Computed values

* BaHf2O5 [C2/m]: PBEsol lattice constant a 18.14 Å, lattice constant b 4.079 Å, lattice constant c 9.743 Å, density 8.130 g/cm³, mean distance to the nearest neighbour 2.081 Å, β of the conventional cell 102.5 °
* MgZnF4 [P-421m, No. 113]: HSE06 calculated smallest direct gap 7.472 eV
* hexagonal NiSe: PET-OMat-S (machine-learned potential) volume 15 Å³/atom; vs lab value: volume 15.51 Å³/atom (diffraction)
* NaO [Immm, No. 71], -3.6% (010) biaxial strain: PBE lattice constant a 3.493 Å, lattice constant b 5.014 Å, lattice constant c 5.922 Å, density 2.497 g/cm³, mean distance to the nearest neighbour 1.941 Å, shortest distance from O to its first shell of neighbours 1.540 Å; vs lab value: unstrained NaO (hexagonal, P-62m): density 2.6 g/cm³
* TaSe2 [P63/mmc, No. 194]: PBE+D3(BJ) lattice constant a 3.425 Å, lattice constant c 12.69 Å, density 8.732 g/cm³, mean distance to the nearest neighbour 2.596 Å, shortest distance from Ta to another atom 2.596 Å; vs lab value: a = 3.431 Å (2H), density 8.66 g/cm³ (2H)
* Ag2CoBi [Fm-3m, No. 225], at the lattice parameters of Ag2CoSn: PBE (remark: doubtful) density of states within about 0.2 eV of the Fermi level 1.172 states/eV per atom, mean Fermi velocity 2.098 10⁵ m/s, spin polarisation near the Fermi level -77.35 %
* GeSe, atomically thin sheet: r2SCAN (remark: doubtful: it relaxed to a cell whose proportions differ from the given one's by over 8%) electron affinity 3.3 eV
* Al6P5As [Pmm2, No. 25]: PBE energy of formation -0.6 eV/atom
* ZrCuHg2 [F-43m, No. 216]: PBE volume 19 Å³/atom; vs lab value: volume 21.07 Å³/atom (diffraction)
* rutile SnO2: PBEsol hole mass (harmonic mean over directions) 1.390 m_e
* Fe2PI [R-3m, No. 166]: PBEsol calculated band gap 0.0 eV
* TiVSi4 [P21/m, No. 11]: PBEsol energy of formation -0.5 eV/atom
* Ta3AlC2 MAX phase: LDA density of states within about 0.4 eV of the Fermi level 0.200 states/eV per atom
* Ag3In2Sn [P4/mmm, No. 123]: PBEsol density of states within about 0.2 eV of the Fermi level 0.380 states/eV per atom
* Ge3Si [R-3m], +1% biaxial strain in the (0001) plane: PBEsol energy relative to the unstrained cell 2.267 meV/atom, mean in-plane stress, positive in tension 1.725 GPa
* SnPBr [P3m1, No. 156]: LDA (remark: without LO-TO splitting) top optical phonon 313 cm-1